{"compound": "Mg2MnF6", "space_group": "P42/mnm", "method": "HSE06", "calculated energy gap [eV]": 5.45}
{"compound": "Ba3O2Br", "space_group": "P21/m", "system": "(11-1) surface", "method": "r²SCAN", "surface energy σ [J m-2]": 0.27}
{"compound": "(112) Mg2Pt2Ga surface", "space_group": "Immm", "method": "r²SCAN", "surface energy σ [J m-2]": 1.15}
{"compound": "ordered CdSe0.5S0.5", "space_group": "P-4m2", "method": "r2SCAN+rVV10", "volume per atom [Å³/atom]": 26.7}
{"compound": "CaAl2Ge2", "space_group": "P-3m1", "method": "r2SCANh", "magnetic moment [μB per atom]": 0.00}
{"compound": "Zr3TiSn4O12", "space_group": "Pm", "method": "derived from HSE06, and from the study of self-trapping (r2SCAN, with the carrier's self-interaction removed), with any spin-orbit correction", "calculated bandgap with any SOC correction, minus the depth of the electron polaron level [eV]": 1.94}
{"compound": "(100) Zr3AsTe3 surface", "space_group": "P21/m", "method": "PBEsol", "work function φ [eV]": 4.40}
{"compound": "β-brass (CuZn)", "space_group": "Pm-3m", "method": "r²SCAN", "calculated density [g/cc]": 8.61, "decomposition energy (negative if stable) [meV/atom]": 2, "cohesive energy per atom [eV/atom]": 2.79, "DOS at EF [per eV per atom]": 0.23, "observed": "density = 8.32 g/cm³ (zhanghengite, calculated from X-ray cell)"}
{"compound": "Bi3AsS6", "space_group": "P-1", "system": "no spin", "method": "r2SCAN+rVV10", "volume per atom [Å³/atom]": 25.8}
{"compound": "Ti4GeN2", "space_group": "Cmcm", "system": "C_i defect", "method": "r²SCAN", "Eb of one added C atom [eV]": -1.83, "volume occupied by a single inserted C atom [Å3]": 6.9, "change in total magnetization of the cell upon insertion of one C atom [Bohr magnetons]": 0.00}
{"compound": "ThIr2", "space_group": "Fd-3m", "method": "r²SCAN", "volume per atom [Å³/atom]": 18.8, "observed": "volume = 18.73 Å³/atom (diffraction)"}
{"compound": "(12-32) Ti3MoIr2 surface", "space_group": "P-3m1", "method": "r²SCAN", "work function φ [eV]": 3.82}
{"compound": "Sc2Mg3Co", "space_group": "P4/mmm", "method": "r²SCAN", "volume per atom [Å³/atom]": 20.5}
{"compound": "(32-51) W6Mo surface", "space_group": "R-3", "method": "r²SCAN", "work function φ [eV]": 4.41}
{"compound": "Zr36Ge17BiN18", "space_group": "P-6m2", "method": "r²SCAN", "bulk modulus K [GPa]": 165}
{"compound": "K2ZnGeSe4", "space_group": "I-42m", "method": "r²SCAN", "formation energy [eV/atom]": -0.97}